Nb2SnSe6, 2D slab / PBEsol (remark: doubtful) / density of states within about 0.2 eV of the Fermi level: 0.324 states/eV per atom
NbRuO4 [Cmmm, no. 65], shear strain of +1.5% between the [001] and [010] directions / AM05 / density of states within about 0.2 eV of the Fermi level: 0.632 states/eV per atom / spin polarisation near the Fermi level: -39.58 % / largest spin moment on one atom: 0.504 μB
Sr2PbTi3O9 [P4/mmm], at 4 GPa / HSE06 / calculated smallest direct gap: 3.376 eV
Ag2S [Fm-3m, no. 225], using the Na2S cell parameters / PBEsol+D3(BJ) / calculated band gap: 0.0 eV; vs measured: unstrained Ag2S (α, acanthite, P21/c): band gap 0.9 eV (300 K, direct)
Sn4C3Ge [P3m1, no. 156], +1.5% biaxial strain parallel to (11-20), zero out-of-plane strain / LDA / calculated band gap: 0.0 eV
WTaSe4, 2D slab, uniaxially strained in-plane by +2%, normal to a shortest lattice vector, remaining dimensions unchanged / PW91 / density of states within about 0.2 eV of the Fermi level: 0.504 states/eV per atom
4H-GaSe, ε_[11-20] = -0.5%, uniaxial / rev-vdW-DF2 / mean electron effective mass: 0.10 m_e; vs measured: unstrained GaSe (phase not stated): electron mass 0.17 m_e (in the basal plane, direct-gap conduction band minimum)
FeS, 2D slab, uniaxial strain of -1.5% in the sheet plane, transverse to the shortest primitive vector / LDA / work function: 5.0 eV
GaCu2Ag3Ni2 [Pmmm, no. 47], ε_biax = -3% in the (001) plane / SCAN / density of states at the Fermi level: 0.284 states/eV per atom
BN [Fmm2, no. 42], ε_biax = -1.2% in the (010) plane / GFN1-xTB (tight binding) (remark: without LO-TO splitting) / highest zone-center phonon frequency: 1329 cm-1; vs measured: unstrained BN (hexagonal, AA' stacking, P63/mmc): highest zone-centre phonon 1367 cm⁻¹ (infrared spectroscopy)
LaLiCs2Cl6 [P4/mmm, no. 123], P4/mmm ordered phase, 33% dissimilar pairs / rSCAN / calculated band gap: 3.3 eV
In3N2As [P3m1] / PBE / volume: 20 Å³/atom